Calculated properties

Compound & Space group & Case & Method & Remark & Average volume per atom [Å^3/atom] & measured \\
\hline
triclinic GaPO2S2 & No. 1 & - & SevenNet-0 (machine-learned potential) & - & 20.1 & - \\
kesterite CuAgZnSnS4 & - & - & PET-OMAD-S (machine-learned potential) & - & 20.8 & - \\
tetragonal ZrIr2Ga & No. 139 & - & PBEsol & - & 15.6 & - \\
tetragonal YTa2Ga4 & No. 139 & - & r2SCAN & - & 17.8 & - \\
rhombohedral CaPdCu2 & No. 160 & - & HISS & - & 19.3 & - \\
monoclinic ZrScRh10 & No. 12 & -2.25% uniaxial strain along [100] & PET-OMAD-S (machine-learned potential) & - & 14.2 & - \\
MgSiO3 post-perovskite & No. 63 & - & PBEsol & - & 8.2 & MgSiO3 (Pbca): volume 10.42 Å³/atom (diffraction) \\
orthorhombic ordered Cs0.5Rb0.5LiHgTe2 & No. 35 & - & vdW-DF3-opt2 & - & 34.7 & - \\
cubic IrCu2Al & No. 216 & - & PET-OMat-S (machine-learned potential) & - & 13.1 & - \\
cubic Cu3PSe4 & No. 215 & -1% biaxial strain in the (001) plane & r2SCAN & - & 20.4 & unstrained Cu3PSe4 (Pmn21): volume 20.45 Å³/atom (diffraction) \\
orthorhombic Pb3HgSeTe3 & No. 38 & - & BLYP & doubtful: it relaxed to a cell whose proportions differ from the given one's by over 8% & 39.7 & - \\
LuSc2AlO6 & R3 & - & MACE-MPA-0 (machine-learned potential) & - & 11.5 & - \\